Calculated properties

## HfMoSn2S8 (space group C2/m, no. 12)
r2SCAN results
atomic volume: 23 Å³ per atom

## calcite CaCO3 (space group R-3c), +0.75% biaxial strain in the (10-10) plane
PBEsol results
minimum optical phonon frequency ω_min at the Γ point (imaginary modes negative): 103.0 cm⁻¹
mean κ_lat (T = 300 K): 3.101 W m-1 K-1
in-plane (⊥ c) lattice thermal conductivity at 300 K: 3.105 W m-1 K-1
lattice contribution to the c-axis thermal conductivity at 300 K: 3.094 W m-1 K-1
isotropic average of the lattice thermal conductivity tensor at 300 K in the absence of isotopic disorder: 3.113 W m-1 K-1
observed: unstrained CaCO3 (calcite, R-3c): thermal conductivity = 3.6 W/(m K) (298 K, average of literature measurements, mostly 20-35 C), thermal conductivity = 4.51 W/(m K) (single crystal, in the basal plane, 273 K), thermal conductivity = 5.44 W/(m K) (single crystal, along c, 273 K)

## TiNBr (space group R-3m, no. 166)
r2SCAN+D3(BJ) results
remark: without LO-TO splitting
highest-frequency Γ mode without LO–TO splitting: 649 cm⁻¹

## Ni2C (space group P-62m)
PBEsol results
atomic volume: 8 Å³ per atom

## TiNbGeC (space group P63mc)
SG4 results
atomic volume: 13 Å³ per atom

## Ti3RhPt2 (space group P4/mmm, no. 123)
PET-OMat-S (machine-learned potential) results
formation energy from the elements: -0.8 eV per atom

## Be2Nb (space group P6/mmm, no. 191)
HSE06 results
c13: 125.0 GPa
c33: 310.6 GPa
c44: 192.2 GPa
Hill-averaged Poisson ratio: 0.166
polycrystalline longitudinal sound velocity: 8.241 km s⁻¹
v_t (polycrystal): 5.215 km s⁻¹

## CdBi2Te2Se2 (space group C2, no. 5)
MVS results
calculated energy gap: 0.7 eV

## ordered ZnTe0.25S0.75 (space group Pm, no. 6)
optB86b-vdW results
remark: doubtful: it includes the strain energy of another functional's geometry
formation energy from the elements: -0.7 eV per atom

## TaWMo2As4 (space group Amm2, no. 38)
TPSS results
remark: doubtful: it includes the strain energy of another functional's geometry
formation energy from the elements: -0.2 eV per atom

## rhombohedral BaTiO3, at 5 GPa
PBEsol results
remark: doubtful: two programs disagree under PBEsol
shear modulus (VRH average): 84.39 GPa
Hill-averaged Young's modulus: 215.8 GPa
Hill-averaged Poisson ratio: 0.279
polycrystalline longitudinal sound velocity: 6.598 km s⁻¹
v_t (polycrystal): 3.655 km s⁻¹
elastic Debye temperature θ_D: 525.7 K
observed: BaTiO3 (P4mm) at ambient pressure: shear modulus = 37 GPa (298 K), Young's modulus = 110 GPa (ceramic, poled), Poisson's ratio = 0.3 (ceramic, approximate value), longitudinal speed of sound = 5.65 km/s (293 K, sample density 5.5 g/cm3), transverse speed of sound = 3.16 km/s (ceramic, poled, 90° cut to poling axis)

## ordered In0.5Ga0.5N (space group P-4m2, no. 115)
PBEsol results
calculated energy gap: 0.3 eV
observed: In0.5Ga0.5N (alloy, wurtzite, P63mc): band gap = 1.75 eV (film, 295 K, optical absorption)